When La2SbO2 [I4/mmm] is calculated with DFT-r2SCAN, the K0 is 67 GPa.
We ran DD-RSH-CAM with spin-orbit coupling on orthorhombic BiS3Sb [Pnma] and found that its calculated bandgap difference (lowest direct − fundamental, DD-RSH-CAM) is 0.00 eV.
When a (011)-oriented monoclinic As4Mo3Ti surface [Pm] is calculated with r2SCAN+rVV10, the specific surface energy is 1.65 J/m².
We ran DFT-HSE06 on monoclinic Cu2HgSeSiTe3 [Cm] and found that its calculated lowest direct bandgap is 0.81 eV and its calculated SOC-corrected band gap is 0.56 eV.
We ran DFT-HSE06 on tetragonal BeMgP4Sn2 [I-4] and found that its calculated lowest direct bandgap is 1.94 eV.
When monoclinic Cu2Se3Ti [C2/m] is calculated with DFT-r2SCAN, the electronic contribution to the dielectric constant from r2SCAN is 15.12.
When monoclinic Ag2BiCsS3 [P21/c] is calculated with r2SCAN+rVV10, the atomic volume is 26.2 Å³ per atom. Experiment gives it a volume of 26.34 Å³/atom (diffraction).
We ran r2SCAN, from the Fermi surface on B2 ScIr [Pm-3m] and found that its mean plasma frequency is 3.62 eV.
We ran RPBE on a (001)-oriented orthorhombic Al2B4Cr3 surface [Immm] (slab: large) and found that its H adsorption energy (RPBE) is -0.51 eV, its *OH adsorption energy ΔE from RPBE is -1.375 eV and its E_ads(H) − E_ads(OH) (RPBE) is 0.86 eV.
We ran DFT-r2SCAN on monoclinic double perovskite NbO6SmSr2 and found that its K0 is 143 GPa.
We ran DFT-HSE06 on Ga4Al2O9 [P-3c1] and found that its calculated lowest direct bandgap is 5.70 eV.
When hexagonal HfSiW [P-62m] is calculated with DFT-r2SCAN, the net magnetization is 0.00 μB/atom.
We ran DFT-HSE06 on monoclinic Ag2GeS3 [Cc] and found that its calculated lowest direct bandgap is 2.16 eV and its calculated SOC-corrected band gap is 2.03 eV. As measured, Ag2GeS3 (Cmc21) has a smallest direct gap of 2.13 eV (powder, UV-vis diffuse reflectance) and a band gap of 1.98 eV (optical absorption edge).
We ran r2SCAN+rVV10 on tetragonal PtS [P42/m] and found that its net magnetization is 0.00 μB/atom.
When Nd5Se2S2 [R-3m] is calculated with DFT-r2SCAN, the atomic volume is 27.2 Å³ per atom.
We ran r2SCAN, averaged at 300 K, over all directions on orthorhombic AlIn2N3 [Cmc21] and found that its average hole effective mass is 0.90 m0.
When hexagonal PtRu2 [P63/mmc] is calculated with r2SCAN+rVV10, the calculated band-gap energy is 0.00 eV.
We ran Boltzmann equation in r2SCAN+U, with Mg's mass set to 40.1 on rhombohedral MgNi8O16Zn7 [R-3m] (temperature: 300, mass of: Mg, mass: 40.1) and found that its mean relative phonon linewidth at room temperature (BTE, r2SCAN+U, one element's mass changed) is 3.24 %, its proportion of heat-carrying phonon scattering caused by 4-phonon interactions at room temperature (Peierls-Boltzmann equation, r2SCAN with a Hubbard U correction, one element assigned a different mass) is 10.9 % and its phonon mean free path at 50% cumulative lattice thermal conductivity at room temperature (BTE, r2SCAN+U, one element's mass changed) is 53.9 nm.
We ran G0W0 with spin-orbit coupling on wurtzite CdS [P63mc] and found that its calculated band-gap energy is 2.47 eV. In experiments on it, the band gap is 2.42 eV (bulk).
When orthorhombic Au3K2Pb [Pmma] is calculated with DFT-r2SCAN, the calculated density is 8.43 g/cm3, the ΔE vs. competing phases is 13 meV per atom, the cohesive energy per atom is 2.81 eV/atom and the density of states at the Fermi level is 0.37 per eV per atom.
We ran G0W0@r2SCAN on trigonal BaO6PtTe [P312] (start: r²SCAN) and found that its smallest direct quasiparticle gap from G0W0 on top of r2SCAN is 4.46 eV and its smallest vertical gap minus band gap by single-shot GW on r2SCAN orbitals is 0.01 eV.
When tetragonal Hf2Pd [I4/mmm] is calculated with DFT-r2SCAN, the atomic volume is 19.3 Å³ per atom. As measured, it has a volume of 19.48 Å³/atom (diffraction).
When monoclinic Cs2O4W [C2/m] is calculated with r2SCAN+rVV10, the calculated density is 5.43 g/cm3, the ΔE vs. competing phases is -114 meV per atom and the cohesive energy per atom is 5.45 eV/atom.
We ran r2SCAN+rVV10 on a (210)-oriented cubic Mg surface [P4132] and found that its specific surface energy is 0.82 J/m². When Mg (P63/mmc) is measured, the mean surface energy is 0.79 J/m².
We ran DFT-r2SCAN on AlB2-type B2Lu [P6/mmm] and found that its E-modulus is 415 GPa.
We ran r2SCAN+rVV10 on monoclinic NbPdTe2 [P21/c] and found that its formation energy from the elements is -0.49 eV/atom.
We ran r2SCAN+U on the neutral molybdenum vacancy in orthorhombic Fe2Mo3O12 (Mo-rich chemical potentials) and found that its E_f is 10.05 eV.
When monoclinic CaS4Sn3 [Pm] is calculated with r2SCAN+rVV10, the K0 is 44 GPa.
When tetragonal SiZr3 [P42/n] is calculated with DFT-r2SCAN, the mean surface energy of the equilibrium morphology is 1.91 J/m², the percentage of total facet area from the dominant form in the equilibrium morphology is 24 %, the flatness of the equilibrium crystal shape is 1.03, the Wulff shape elongation is 1, the Wulff crystal sphericity is 0.97 and the energy of formation for a particle 5 nanometres in size is -0.292 eV/atom.
We ran r2SCAN+rVV10 on galena (PbS) and found that its atomic volume is 26.3 Å³ per atom. When it is measured, the volume is 25.91 Å³/atom (150 K, diffraction).
We ran HSE06+D3 on CdGa4P4S [Cm] and found that its atomic volume is 20.5 Å³ per atom.
When monoclinic B2Pd5 [C2/c] (face: (1 0 0)) is calculated with DFT-r2SCAN, the mean surface energy of the equilibrium morphology is 1.63 J/m², the percentage of total facet area from the dominant form in the equilibrium morphology is 16 %, the flatness of the equilibrium crystal shape is 1.01, the Wulff shape elongation is 1.13, the Wulff crystal sphericity is 0.97 and the energy of formation for a particle 5 nanometres in size is -0.106 eV/atom.